Computed values

Compound & Symmetry & Case & Theory & Remark & Result & experiment \\
\hline
zinc-blende BeS & - & +2% [001] uniaxial strain, lateral dimensions fixed & PBEsol & - & strain energy 2.494 meV atom⁻¹; axial stress under uniaxial loading (tensile positive) 3.149 GPa & - \\
BaF$_6$Si & Fm$\bar{3}$m, No. 225 & - & TASK & - & effective mass of electrons 0.65 mₑ & - \\
PdTi$_2$Zr & P4/mmm, No. 123 & - & vdW-DF-C09 & - & V/N 17 Å^3/atom & - \\
BrCl$_2$I & P$\bar{1}$, No. 2 & P = 8 GPa & LDA & without LO-TO splitting & highest optical phonon frequency at Γ 314 cm^-1 & - \\
Ti2ZnSn & P4/mmm & - & HSEsol & - & V/N 17 Å^3/atom & - \\
BiCs$_2$F$_5$O & I4mm, No. 107 & - & SevenNet-l3i5 (machine-learned potential) & - & V/N 24 Å^3/atom & - \\
CdPb$_2$S$_3$ & Immm, No. 71 & +4.5% (001) biaxial strain, out-of-plane dimension fixed & HSE06 & - & calculated band gap 1.2 eV & - \\
AuInPd & Imma, No. 74 & cell parameters taken from NiAuIn & PBEsol & - & mean nearest-neighbor separation 2.610 Å; average Pd-site bond length (10 nearest neighbors) 2.639 Å & - \\
stannite-type Cu$_2$GeHgTe$_4$ & - & - & r²SCAN & doubtful: differences from other cells or methods may come from unequal k-meshes, smearings or other settings & lowest optical phonon frequency at Γ (imaginary shown as negative) 36.30 cm^-1 & - \\
ordered Sc$_{0.5}$Al$_{0.5}$N & R$\bar{3}$m, No. 166 & P = 7.5 GPa & PET-OMAD-S (machine-learned potential) & - & V/N 9 Å^3/atom & - \\
TaZrN & P4/nmm & - & PBEsol & - & mean density of states in a window of roughly ±0.2 eV centred on E$_F$ 0.676 states/eV per atom; VRH shear modulus G 72.60 GPa; E$_{VRH}$ 195.0 GPa; single-crystal elastic constant C11 351.3 GPa; single-crystal elastic constant C12 186.2 GPa; single-crystal elastic constant C13 136.8 GPa & - \\
CuIrNbW & Pmm2, No. 25 & - & r²SCAN+SOC & - & V/N 15 Å^3/atom & - \\
AlInMgS$_4$ & P222, No. 16 & - & r²SCAN & - & formation energy from the elements -1.2 eV per atom & - \\
Ag$_2$MgSr$_3$ & P4/mmm, No. 123 & - & PET-MAD-S 1.6 (machine-learned potential) & - & single-crystal elastic constant C44 16.28 GPa; Voigt-Reuss-Hill Poisson ratio ν$_{VRH}$ 0.284; aggregate compressional wave velocity V$_P$ 3.202 km/s; speed of sound (shear waves, polycrystal) 1.759 km/s; Debye temperature (elastic) 184.5 K & - \\
Mg4NbSO4 & I4/m & - & r²SCAN & - & V/N 11 Å^3/atom & - \\
tetradymite (Bi$_2$STe$_2$) & - & uniaxial strain ∥ [11$\bar{2}$0]: -2% & r²SCAN+rVV10 & - & calculated band gap 0.6 eV & unstrained Bi2STe2 (R-3m): band gap 0.22 eV (polycrystal, from the Seebeck coefficient against temperature) \\